Computed values

Calculations on YTaO4 (yttrium tantalum oxide) in P21, monoclinic with mBJ yield an electron effective mass of 1.73 m₀.
With PBEsol, we obtain for Sr2AlTaO6 (strontium aluminum tantalum oxide) in I4/m, tetragonal a density ρ of 6.764 g cm⁻³, an average nearest-neighbor distance of 2.081 Å, an a of 5.500 Å, a lattice parameter c of 7.778 Å and a ⟨d⟩ from the Al site to its 6 NNs of 1.909 Å.
Calculations on α-GeTe (+2% biaxial (0001) strain at constant perpendicular cell length) with PBE yield an E(ε) − E(0) of 7.126 meV per atom and a mean in-plane stress σ∥ (positive = tensile) of 1.899 GPa.
Calculations on SnSiGe2 in P3m1 (+3.6% uniaxial strain along [1-100]) with PBE yield an E(ε) − E(0) of 9.217 meV per atom and a uniaxial stress (tension positive) of 3.170 GPa.
Calculations on Cr4Nb2Ge5 (chromium niobium germanide) in Ibam, orthorhombic with PBE yield a mean atomic volume of 14.4 Å³/atom.
Calculations on HfSnO4 (hafnium tin oxide) in R-3m, rhombohedral with LAK yield a mh* (harmonic average over directions) of 1.126 m₀.
With vdW-DF-C09, we obtain for Ga5AlN6 (gallium aluminum nitride) in Cm, monoclinic a mean atomic volume of 11.4 Å³/atom.
Calculations on Ti2GaAl intermetallic in Cmmm, orthorhombic with PBEsol (remark: without LO-TO splitting) yield an ω_max(Γ) of 347 cm^-1.
With PBE, we obtain for RuMoN2 (ruthenium molybdenum nitride) in P-6m2, hexagonal a density ρ of 9.114 g cm⁻³, an average nearest-neighbor distance of 2.145 Å, an a of 2.874 Å, a lattice parameter c of 5.734 Å and a ⟨d⟩ from the Ru site to its 6 NNs of 2.298 Å.
With SevenNet-0+D3(BJ) (machine-learned potential), we obtain for In2Ga3N5 in R3m (-2.4% biaxial strain in the (0001) plane) an E(ε) − E(0) of 15.22 meV per atom and a mean in-plane stress σ∥ (positive = tensile) of -7.967 GPa.
With r²SCAN, we obtain for HfZr2Se6 (hafnium zirconium selenide) in P-3m1, trigonal (remark: doubtful) a density of electronic states g(E) within roughly 0.2 eV on either side of the Fermi level of 0.159 states/eV per atom.
Calculations on Ni3In2PBr in R3m, rhombohedral with PET-OMat-S (machine-learned potential) yield a Hill-averaged shear modulus GH of 32.90 GPa, a modulus of elasticity (Hill average) of 85.13 GPa, a C11 of 110.8 GPa, a C12 of 48.40 GPa, a C13 of 45.54 GPa and a C33 of 118.7 GPa.
Calculations on cubic ZrC with RPBE+SOC yield a mean atomic volume of 13.3 Å³/atom. Experimentally, it has a volume of 12.98 Å³/atom (298 K, diffraction).
Calculations on In5Sn in R32 (+1% biaxial strain in the (0001) plane) with SevenNet-l3i5 (machine-learned potential) (remark: doubtful: it relaxed to a cell whose proportions differ from the given one's by over 8%) yield an E(ε) − E(0) of 0.466 meV per atom and a mean in-plane stress σ∥ (positive = tensile) of 0.241 GPa.
With PBEsol, we obtain for TaZrSi2 in R-3m (+2% biaxial strain in the (0001) plane) a theoretical band gap of 0.00 eV.
Calculations on CuAuZn2Ge2 (copper gold zinc germanide) in R3m, rhombohedral (-1% axial strain in the [0001] direction) with optB88-vdW yield a density of electronic states g(E) within roughly 0.2 eV on either side of the Fermi level of 0.302 states/eV per atom.
With PBE, we obtain for VGa3 in Pm-3n (remark: not the ground state) a magnetic moment of 0.53 μB per atom.
With PBE, we obtain for Ti3Mn3Sn2 intermetallic in P-6m2, hexagonal (+0.5% axial strain in the [0001] direction) (remark: doubtful) a density of electronic states g(E) within roughly 0.2 eV on either side of the Fermi level of 1.210 states/eV per atom, a near-EF spin polarization of -25.33 %, a max. atomic spin moment ms of 2.757 μB, an E(ε) − E(0) of 0.255 meV per atom and a uniaxial stress (tension positive) of 0.648 GPa.
With LDA, we obtain for SnWO5 in Cm (+1.5% biaxial strain in the (001) plane) a theoretical band gap of 2.11 eV.
With PBE, we obtain for Li5Cl4Br in R-3m, rhombohedral a Debye temperature ΘD from the average sound velocity of 375.9 K.
With PBE, we obtain for ZnCdSe2 (zinc cadmium selenide) in P3m1, trigonal (+2.4% (0001) biaxial strain) an a of 4.299 Å, a lattice parameter c of 13.66 Å, a density ρ of 5.099 g cm⁻³, an average nearest-neighbor distance of 2.564 Å, a distance from zinc to the closest atom in its first coordination shell of 2.485 Å and a first-shell Zn bond distance (max.) of 2.584 Å.
Calculations on LiCH3O3 in Pna21 (-1% biaxial strain in the (001) plane) with MACE-MPA-0+D3(BJ) (machine-learned potential) yield a wavenumber of the lowest-lying optical phonon at the Brillouin zone centre (negative if imaginary) of 42.75 cm^-1.
With HSE06@PBE, we obtain for defect chalcopyrite CdGa2Se4 (+1.5% biaxial (110) strain at constant perpendicular cell length) a theoretical smallest direct gap of 2.151 eV. Experiment gives unstrained CdGa2Se4 (I-4) a smallest direct gap of 2.43 eV (direct, optical absorption).
Calculations on RhAl3 intermetallic in Pm-3m, cubic with PET-OMat-S (machine-learned potential) yield a polycrystalline longitudinal sound velocity of 6.262 km s⁻¹, a vt (polycrystal) of 3.098 km s⁻¹ and a Debye temperature ΘD from the average sound velocity of 424.5 K.
With PBEsol, we obtain for Sn3C2Ge in P63mc a density of electronic states g(E) within roughly 0.4 eV on either side of the Fermi level of 0.224 states/eV per atom.
With r²SCAN, we obtain for Fe2Co3Ni3 intermetallic in P4mm, tetragonal (+1% axial strain in the [001] direction) a magnetic moment of 1.63 μB per atom.
Calculations on W2TiSnS8 (tungsten titanium tin sulfide) in P-6m2, hexagonal with r²SCAN+rVV10 (remark: doubtful: it includes the strain energy of another functional's geometry) yield a formation energy per atom of -0.83 eV/atom.
With PBE, we obtain for MnFe4 intermetallic in R-3m, rhombohedral (remark: doubtful) a formation energy per atom of 0.26 eV/atom.
With r²SCAN, we obtain for AgY2Ge2 (silver yttrium germanide) in P4/mbm, tetragonal (-1% (100) biaxial strain) (remark: doubtful: the average over energy may be far from the value at the Fermi level itself, and can even change the other way) a density of electronic states g(E) within roughly 0.2 eV on either side of the Fermi level of 0.465 states/eV per atom.
Calculations on Bi3SbSeTe5 in Cm, monoclinic with PBE+D3 yield a mean atomic volume of 33.5 Å³/atom.
With PBEsol, we obtain for GdRu2 intermetallic in Fd-3m, cubic (remark: not the ground state) a density ρ of 11.46 g cm⁻³, an average nearest-neighbor distance of 2.793 Å, an a of 7.469 Å and a ⟨d⟩ from the Ru site to its 6 NNs of 2.641 Å.
With PBE, we obtain for MgCaZnO3 (magnesium calcium zinc oxide) in P3m1, trigonal a mean atomic volume of 14.1 Å³/atom.